Computed values

According to HSE06 hybrid DFT, a phosphorus atom occupying an antimony lattice site in InAl3As2Sb2 (P-4m2, tetragonal) (substituted fraction x = 1/8) has a calculated largest energy gap near the Fermi level of 1.545 eV and a calculated HOMO-LUMO gap of 1.545 eV.
According to DD-r²SCANH, a manganese atom occupying an osmium lattice site in α-osmium tetraphosphide (substituted fraction x = 1/6) has a calculated largest energy gap near the Fermi level of 0.844 eV, a calculated HOMO-LUMO gap of 0.844 eV, a total magnetic moment per cell of 1 μ_B and a largest on-site spin moment of 1.156 μ_B. In the lab, undoped OsP4 (r, CdP4 type, P21/c) shows a band gap of 0.4 eV (powder, 300 to 500 K, thermal gap, twice the resistivity activation energy, resistivity vs temperature).
According to DFT (PBEsol), a gold atom occupying a zinc lattice site in ZnGaAlS4 (I-4, tetragonal) (substituted fraction x = 1/5) (remark: doubtful: the moment doesn't fit the electron count, so bands are partly filled on this k-mesh) has a calculated largest energy gap near the Fermi level of 2.104 eV and a calculated HOMO-LUMO gap of 0.000 eV.
At the HSE06 hybrid DFT level, a platinum atom occupying a silver lattice site in Y3Ag3SnSe8 (R-3m, rhombohedral) (substituted fraction x = 1/6) shows a calculated largest energy gap near the Fermi level of 0.418 eV and a calculated HOMO-LUMO gap of 0.000 eV.
At the TPSS level, a rhodium atom occupying a magnesium lattice site in magnesium germanium phosphide (I-42d, tetragonal) (x_Rh = 25%) shows a calculated largest energy gap near the Fermi level of 0.328 eV and a calculated HOMO-LUMO gap of 0.000 eV. Experiment gives undoped MgGeP2 (sphalerite, F-43m) a band gap of 2.0 eV.
According to HSE06 hybrid DFT, a bismuth atom occupying a selenium lattice site (next to 3 Cu and 1 Mn) in Cu6MnWSe8 (P-4m2, tetragonal) (substituted fraction x = 1/16) (remark: doubtful) has a calculated largest energy gap near the Fermi level of 0.256 eV, a calculated HOMO-LUMO gap of 0.256 eV, a total magnetic moment per cell of 5 μ_B and a largest on-site spin moment of 3.984 μ_B.
According to PBE0, Au substituting for Hg in beta-HgS (F-43m) (1 in 27) (remark: doubtful: the run may have ended in a false, metastable or unconverged electronic or spin state) has a calculated largest energy gap near the Fermi level of 0.285 eV, a calculated HOMO-LUMO gap of 0.285 eV, a total magnetic moment per cell of 3 μ_B and a largest on-site spin moment of 0.336 μ_B. Experiment gives HgS (F-43m) an optical gap of 0.54 eV (film, absorption edge from transmission and reflection).
At the MN15 level, Li10C19PO20 (Cm, monoclinic) shows a calculated largest energy gap near the Fermi level of 3.517 eV, a calculated HOMO-LUMO gap of 3.517 eV and a largest on-site spin moment of 0.224 μ_B.
According to DD-RSH-CAM, Y substituting for Sc in wolframite-type ScNbO4 (P2/c) (1 in 4) has a calculated largest energy gap near the Fermi level of 6.283 eV and a calculated HOMO-LUMO gap of 6.283 eV. In experiments on undoped ScNbO4 (monoclinic wolframite-type, P2/c), the band gap is 4.8 eV (powder, UV-vis diffuse reflectance).
At the AM05 level, BeZn7Te8 (Amm2, orthorhombic) shows a calculated largest energy gap near the Fermi level of 1.439 eV and a calculated HOMO-LUMO gap of 1.439 eV.
According to HSE06 hybrid DFT, a neutral Cu interstitial in In2Ga3As4Sb (Cm) (30-atom cell) has a calculated largest energy gap near the Fermi level of 0.422 eV and a calculated HOMO-LUMO gap of 0.000 eV.
At the HSE06 hybrid DFT level, an arsenic atom occupying a silicon lattice site in thortveitite (scandium disilicate) (C2/m, monoclinic) (substituted fraction x = 1/8) shows a calculated largest energy gap near the Fermi level of 3.611 eV, a calculated HOMO-LUMO gap of 1.687 eV, a total magnetic moment per cell of 1 μ_B and a largest on-site spin moment of 0.189 μ_B.